crystal & space group & case & method & remark & result & measured \\
\hline
NbSnS₂Se₂ & #156 & - & PBE+D3(BJ) & - & heat of formation -0.66 eV atom⁻¹ & - \\
MnGa4 & Im-3m & +2.4% biaxial strain in the (001) plane & PET-OMat-S (machine-learned potential) & - & total energy per atom referenced to zero strain 9.549 meV atom⁻¹; mean in-plane stress (negative in compression) 3.470 GPa & - \\
Sr₃Hf₃Al₁₆ & #12 & biaxially strained by -1% in the (001) plane & PBE & - & volume per atom 20.5 Å3/atom & - \\
kesterite Cu₂NiSnS₄ & - & - & PBEsol & - & unit cell dimension a 5.254 Å; lattice constant c 10.66 Å; calculated density 4.883 g/cc; average nearest-neighbor distance 2.237 Å; shortest Cu–neighbor distance in the first coordination shell 2.257 Å; maximum first-shell Cu–neighbour separation r_max 2.263 Å & - \\
SnO₂ & #180 & - & PBE & - & volume per atom 23.2 Å3/atom & SnO2 (P42/mnm): volume 11.92 Å³/atom (diffraction) \\
Ni₂Cu₉In₉ & #10 & - & PBE & - & heat of formation -0.04 eV atom⁻¹ & - \\
Zn₂SeTe & #160 & - & PBEsol & - & calculated density 5.568 g/cc; average nearest-neighbor distance 2.490 Å; unit cell dimension a 4.145 Å; lattice constant c 20.29 Å; mean distance d_avg of the 4 nearest atoms from the Zn site 2.539 Å & - \\
Nb₂SeS & #187 & same cell size and shape as V₂SeS & PBEsol & - & electronic density of states near the Fermi level (within about 0.2 eV) 0.557 states/eV per atom; Fermi velocity averaged over the Fermi surface 5.468 10⁵ m/s & - \\
Ag₂MnSi & #225 & - & revPBE & - & volume per atom 16.8 Å3/atom & - \\
C & - & sheet & PET-OMAD-S (machine-learned potential) & without LO-TO splitting & highest Γ-point phonon frequency 1574 1/cm & - \\
Ga₂InAl₂N₅ & #160 & biaxially strained by -2% in the (0001) plane & SevenNet-l3i5 (machine-learned potential) & - & total energy per atom referenced to zero strain 12.94 meV atom⁻¹; mean in-plane stress (negative in compression) -10.89 GPa & - \\
HfZr2VN4 & Pmm2 & - & PET-OMat-S (machine-learned potential) & - & Voigt–Reuss–Hill shear modulus 119.1 GPa; Young's modulus (Voigt–Reuss–Hill average) 305.5 GPa; Poisson's ratio νH in the Hill approximation 0.282; longitudinal wave velocity of the polycrystalline aggregate 6.772 km/s; aggregate shear-wave velocity VS 3.730 km/s; Debye temperature from elastic constants 550.8 K & - \\
AgAuBr2 & P3m1 & at 1 GPa & PET-MAD-S 1.6+D3(BJ) (machine-learned potential) & - & volume per atom 25.7 Å3/atom & - \\
Ga₈Te₄Se₃S & #156 & - & LDA & doubtful: the gap is so narrow that the bands may be crossed or inverted & computed minimum vertical band gap 0.116 eV & - \\
NiCu₂Al & #65 & biaxially strained by +3% in the (010) plane & PBE & - & maximum first-shell Al–neighbour separation r_max 2.797 Å; ε⊥ (normal to the (010) plane) -5.540 % & - \\
WMoN₂ & #25 & -2% [100] uniaxial strain & r2SCAN & - & volume per atom 10.1 Å3/atom & - \\